PET-OMAD-S (machine-learned potential) run on D019 Ti3Ga (P63/mmc) finished: elastic constant C44 = 73.44 GPa, highest zone-centre vibration of the computed cell = 274.7 cm⁻¹, Poisson's ratio (Hill average) = 0.304, longitudinal speed of sound in a polycrystal = 6.043 km/s, transverse speed of sound in a polycrystal = 3.204 km/s, elastic Debye temperature = 425.6 K; vs measured: Debye temperature = 430 K (polycrystal, calorimetric, specific heat)